O2SeSr3 (space group P-3m1) by PBEsol → static k value 19.9
Sn2GeSe6, sheet by HSE06@PBE → ionization potential (IP) 6.24 eV
CPbSnTa (space group Pmm2), 10 GPa by PET-MAD-S 1.6 (machine-learned potential) → V/N 18.7 Å³ per atom
AuIn4 (space group I4/mmm) by PBEsol → average DOS within approximately ±0.2 eV of the Fermi level 0.411 states/eV per atom
Sr2ZrRuO6 (space group I4/m) by TPSS → net magnetic moment μ 0.20 μB per atom
1T-MoS2 (space group P-3m1) by PBE+D3(BJ) → average DOS within approximately ±0.2 eV of the Fermi level 0.423 states/eV per atom, energy difference ΔE with respect to the R3m phase 266.8 meV atom⁻¹
Cr2S3 (space group R-3), +1.6% [0001] uniaxial strain by LDA → V/N 14.9 Å³ per atom
DyKS2 (space group R-3m) by LDA → average DOS within approximately ±0.2 eV of the Fermi level 3.690 states/eV per atom, mean carrier speed at the Fermi energy 0.176 10⁵ m/s, electron spin polarization in an energy window around EF -100 %, largest atomic spin magnetic moment 4.807 μ_B
NbMoWTiO8 (space group Pm) by PBEsol → average DOS within approximately ±0.4 eV of the Fermi level 0.498 states/eV per atom
trigonal Se (space group P3221), +2% biaxial strain in the (0001) plane, other dimensions held by PBE+D3(BJ) (remark: doubtful) → static k value 21.5 [measured: unstrained Se (trigonal, P3121): static permittivity = 8.5]
CuN2RbTa (space group P-4m2), using the RbCuVN2 cell parameters by vdW-DF-cx → average DOS within approximately ±0.2 eV of the Fermi level 0.493 states/eV per atom
Ge2N2O (space group Cmc21), -1% [001] uniaxial strain by r²SCAN → lattice constant a 9.355 Å, cell parameter along the b axis 5.785 Å, c lattice constant 5.079 Å, crystal density 4.574 g/cm³, average nearest-neighbor distance 1.785 Å, minimum distance from N to its nearest neighbors 1.819 Å [measured: Ge2N2O (Cmc21): a = 9.312, b = 5.755, c = 5.105 Å (diffraction, on the paper's own axes)]
BeCd3Se7Zn3 (space group R3m) by PBEsol → V/N 23.9 Å³ per atom
As4In5Sb (space group R3m) by MACE-MPA-0 (machine-learned potential) → modulus of rigidity (Hill average) 18.72 GPa, modulus of elasticity (Hill average) 49.71 GPa, elastic stiffness constant C11 79.04 GPa, elastic stiffness constant C12 35.08 GPa, elastic stiffness constant C13 30.09 GPa, elastic stiffness constant C33 85.00 GPa
MoSi6W2 (space group C222), (100) biaxial strain, ε = -1.2% by PBEsol → longest Si bond length in the first coordination shell 2.672 Å, strain component in the direction normal to (100) 0.616 %
As2Ga2InN (space group P3m1) by LDA → V/N 19.8 Å³ per atom
O8Si3Sn (space group C2/m), +2% [010] uniaxial strain by rigid-ion Morse (force field) → energy difference ΔE with respect to the unstrained lattice 3.712 meV atom⁻¹, uniaxial stress (tension positive) 6.290 GPa
rock-salt SiC (space group Fm-3m) by r²SCAN → V/N 8.2 Å³ per atom [measured: SiC (R3m): volume = 10.35 Å³/atom (diffraction)]
MoS2Se2W, ultrathin sheet by PBE (remark: doubtful) → electron affinity χ 3.70 eV
L10 FeNi (space group P4/mmm), initial space group P4/mmm by PBE → crystal density 8.412 g/cm³, average nearest-neighbor distance 2.514 Å, lattice constant a 2.514 Å, c lattice constant 3.576 Å, d_min(Ni–any atom) 2.514 Å [measured: a = 2.533, c = 3.582 Å (tetrataenite, X-ray diffraction); FeNi (tetrataenite, P4/mmm): density = 8.28 g/cm³]
AgCaCoF6 (space group P-31c) by PBE+U → lattice constant a 5.684 Å, c lattice constant 9.383 Å
ZrTiO4 (space group I-4m2), +2% biaxial strain in the (001) plane by PBE (remark: without LO-TO splitting) → highest phonon wavenumber at q = 0 (without LO–TO splitting) 592 cm⁻¹ [measured: unstrained ZrTiO4 (zirconium titanate, Zr/Ti disordered, Pbcn): highest zone-centre phonon = 790 cm⁻¹ (powder, Raman spectroscopy)]
Hf3S2Se3Te (space group P3m1), (0001) biaxial strain, ε = +2.4% by r2SCAN+D3(BJ) → lattice constant a 3.821 Å, c lattice constant 18.41 Å, crystal density 6.880 g/cm³, average nearest-neighbor distance 2.648 Å, minimum distance from S to its nearest neighbors 2.566 Å, longest S bond length in the first coordination shell 2.569 Å
CuNiTe2 (space group R-3m) by vdW-DF → average DOS within approximately ±0.2 eV of the Fermi level 0.753 states/eV per atom, mean carrier speed at the Fermi energy 5.106 10⁵ m/s